Simulation summary

compound; space group; case; theory; remark; result; measured
Pb₃ZnS₄; Pmm2; -; PBEsol; -; atomic volume 24.4 Å³/atom; -
C₁₂H₄Cl₄S₄; P2₁/c; P = 2 GPa; HSE06+D3(BJ); -; calculated band gap Eg 3.23 eV; -
Pt₃Ni₂Al; Cmmm; -; HSE06; -; "mean density of states in a window of roughly ±0.4 eV centred on EF 0.241 states/eV per atom; near-EF spin polarization -19.83 %; highest spin magnetic moment among all atomic sites 1.327 Bohr magnetons"; -
ordered Sn₀.₅Ge₁.₅Pb₃; Imm2; -; PET-MAD-S 1.6 (machine-learned potential); -; "polycrystalline shear modulus in the Voigt-Reuss-Hill approximation 16.71 GPa; Young's modulus E in the Hill approximation 44.07 GPa; Poisson's ratio (Voigt–Reuss–Hill average) 0.319; vL (polycrystal) 2.896 km s⁻¹; polycrystalline shear wave velocity 1.492 km s⁻¹; Debye temperature from elastic constants 152.1 K"; -
WNiCu; Cmmm; -; r2SCAN; -; calculated band gap Eg 0.00 eV; -
VRh; Cmmm; -2.25% uniaxial strain along [010]; r2SCAN; -; atomic volume 13.3 Å³/atom; unstrained VRh (P4/mmm): volume 13.58 Å³/atom (diffraction)
YbI₂; Pnma; cell parameters taken from EuI₂; PBEsol; doubtful; average nearest-neighbor distance 3.186 Å; -
ZnO; R3m; (101̄0) biaxial strain, ε∥ = -3%, ε⊥ = 0; r2SCAN; -; calculated Eg (direct) 1.231 eV; unstrained ZnO (wurtzite, P63mc): band gap 3.35 eV (300 K, direct)
Mo₄Ru₅Al; P4/mmm; -; r2SCAN; -; atomic volume 14.4 Å³/atom; -
CaMn2P2; I4/mmm; spins alternating (100) planes; PBEsol; -; "crystallographic density Dx 4.919 g/cm^3; average nearest-neighbor distance 2.372 Å"; -
Sc₂FeAlC; P4/mmm; P = 6 GPa; r2SCAN+rVV10; -; atomic volume 14.3 Å³/atom; -
Ni₅AuCu₄Bi₂; Cm; -; PBEsol; -; mean distance between the gold site and the 14 closest atoms 2.741 Å; -
HfFeRhIn; P4̄2m; -; SOGGA; doubtful: it includes the strain energy of another functional's geometry; E_f -0.47 eV atom⁻¹; -
Cu2NiO2; C2/c; spins 90° spiral; LDA; -; net spin moment 0.00 μB/atom; -
Te₂O₂SeS; Pm; (001) biaxial strain, ε∥ = +2%, ε⊥ = 0; rev-vdW-DF2; doubtful: it relaxed to a cell whose proportions differ from the given one's by over 8%; "strong-absorption onset (α = 10 μm⁻¹) 1.793 eV; R at 589 nm 45.12 %; refractive index at 589 nm 4.764; extinction coefficient at 589 nm 1.224; refractive index at 193 nm 1.042; extinction coefficient at 193 nm 1.362"; -
TaNb₂Ru₈Co; Cm; biaxial ε∥ = -1.5%, (001) plane; MACE-MPA-0 (machine-learned potential); -; atomic volume 14.5 Å³/atom; -
SiBr₃; R3̄; cell parameters taken from SiI₃; r2SCAN+D3(BJ); doubtful: two programs disagree under rev-vdW-DF2; electron effective mass 1.30 m₀; -
TiFe₂B₄; Immm; -; MACE-MPA-0 (machine-learned potential); without LO-TO splitting; highest optical phonon frequency at Γ 773 cm⁻¹; -
C₅H₃Cl₂N; Fmm2; -; rVV10; -; atomic volume 13.3 Å³/atom; -
Cu₄ZnGa₃; R3̄m; -; HSE03; -; calculated band gap Eg 0.00 eV; -
Cu₄Zn₂SiGeSe₄Te₄; Amm2; -; PBEsol; -; E_f -0.23 eV atom⁻¹; -
Al4N3P; Cm; -; TASK; -; "strong-absorption onset (α = 10 μm⁻¹) 5.043 eV; R at 589 nm 15.44 %; refractive index at 589 nm 2.294; extinction coefficient at 589 nm 0.013; refractive index at 193 nm 2.890; extinction coefficient at 193 nm 1.009"; -
Y₃Ru₂In; P4/mmm; -; HSE06; -; mean density of states in a window of roughly ±0.2 eV centred on EF 0.416 states/eV per atom; -
RbZnBi; P4/nmm; -; PBEsol; -; atomic volume 32.2 Å³/atom; -